When Suzuki-type Cl₈CoLi₆ (-3.6% biaxial strain in the (001) plane) is calculated with PET-OMat-S (machine-learned potential), the volume is 17.4 Å³ per atom. Experiment gives unstrained Cl8CoLi6 (Fm-3m) a volume of 17.99 Å³/atom (diffraction).

We ran GFN1-xTB (tight binding) on MoW₇ in No. 12 and found that its volume is 17.2 Å³ per atom.

We ran PET-OMat-S (machine-learned potential) on AsGa₂P in No. 156 (-2% biaxial strain in the (10-10) plane) and found that its volume is 21.7 Å³ per atom.

When GaIn₂N₄Y in No. 6 (at 6 GPa) is calculated with MACE-MPA-0 (machine-learned potential), the volume is 14.7 Å³ per atom.

When 4H-CSi in No. 186 is calculated with EDIP (force field), the volume is 10.4 Å³ per atom. When CSi (24-layer polytype, R3m) is measured, the volume is 10.37 Å³/atom (diffraction).

We ran PBE on AlAuCa₆ in No. 12 and found that its volume is 33.5 Å³ per atom.

When Ba₂O₅Sb₂ in No. 14 is calculated with PBE, the volume is 18.5 Å³ per atom.

When TeZn in No. 160 is calculated with r²SCAN, the volume is 28.6 Å³ per atom. In the lab, TeZn (F-43m) shows a volume of 28.22 Å³/atom (diffraction).

We ran LDA on Ga₂NP in No. 156 and found that its volume is 15.3 Å³ per atom.

We ran PBE on AlGa₂InP₄ in No. 8 (-2% biaxial strain in the (010) plane) and found that its volume is 21.5 Å³ per atom.

When AgPS₃ in No. 12 is calculated with PET-OMat-S (machine-learned potential), the volume is 24.9 Å³ per atom. In experiments on it, the volume is 21.13 Å³/atom (diffraction).

We ran PBEsol on LiPS₄Zn in No. 82 and found that its volume is 20.9 Å³ per atom. Measurements on it find a volume of 20.96 Å³/atom (diffraction).